First-principles data

According to GGA-PBEsol, V2NbSi2 [P4/mbm] has a volume of 13.8 Å³ per atom. According to HSE, PtNi2Co3 [P4/mmm] (remark: doubtful: it relaxed to a cell whose proportions differ from the given one's by over 8%) has a volume of 12.7 Å³ per atom. At the DFT-LDA level, Y2HfGa5 [I4mm] shows a volume of 18.7 Å³ per atom. According to PET-OMAD-S (machine-learned potential), SrMo2Si2C [P4/mmm] has a volume of 16.1 Å³ per atom. At the GGA-PBEsol level, Sr2Ru4SiGe3 [Amm2] (remark: doubtful: it relaxed to a cell whose proportions differ from the given one's by over 8%) shows a volume of 18.5 Å³ per atom. According to PET-OMAD-S (machine-learned potential), LaPdPb [P63mc] has a volume of 25.0 Å³ per atom. According to r²SCAN+rVV10, BeCu2SnTe4 [I-42m] has a volume of 26.6 Å³ per atom. Experiment gives Sr3GeO (Pnma) a volume of 25.73 Å³/atom (diffraction). According to GGA-PBEsol, cubic antiperovskite Sr3GeO [Pm-3m] has a volume of 25.0 Å³ per atom. At the GGA-PBEsol level, LaRhP [I41md] shows a volume of 19.9 Å³ per atom. At the r²SCAN0 level, CrP2 (chromium diphosphide) [P63/mmc] shows a volume of 13.8 Å³ per atom. According to DFT-LDA, Sr2SeTe [R-3m] has a volume of 31.7 Å³ per atom. According to GGA-PBEsol, ordered Ge0.125Si0.875 [I-42m] (+3% (001) biaxial strain) has a volume of 21.0 Å³ per atom. According to SCAN+rVV10, TiCuAg [I4mm] has a volume of 14.7 Å³ per atom. According to GGA-PBEsol, W5Ag [Cmmm] has a volume of 15.9 Å³ per atom. Experiment gives SiO2 (C2221) at ambient pressure a volume of 15.08 Å³/atom (diffraction). According to GGA-PBEsol, orthorhombic tridymite (SiO2) [C2221] (at 4.5 GPa) has a volume of 12.8 Å³ per atom. According to r²SCAN, TiNbAl2 [Pmn21] has a volume of 16.4 Å³ per atom. According to r²SCAN+SOC, Zn3Zr2TiN6 [C2/m] has a volume of 11.2 Å³ per atom. At the optB88-vdW level, Be3ZnSe4 [P-43m] (at a pressure of 5 GPa) shows a volume of 17.7 Å³ per atom. At the MS1 level, Nb2C [P-3m1] (-2.4% uniaxial strain along [0001]) shows a volume of 13.8 Å³ per atom. According to HSE, InGa3P3Sb [P3m1] (-1.6% biaxial strain in the (11-20) plane) has a volume of 23.2 Å³ per atom. According to PET-OMat-S (machine-learned potential), Mg2CdHgZn2Te6 [P2] has a volume of 29.8 Å³ per atom. At the OFR2 level, gamma-titanium aluminide [P4/mmm] shows a volume of 15.9 Å³ per atom. According to r²SCAN, KC2S2 [I4/mmm] has a volume of 24.6 Å³ per atom. Measurements on CuS (P63/mmc) find a volume of 16.82 Å³/atom (55 K, diffraction). According to PET-OMat-S (machine-learned potential), CuS [P63mc] has a volume of 17.6 Å³ per atom.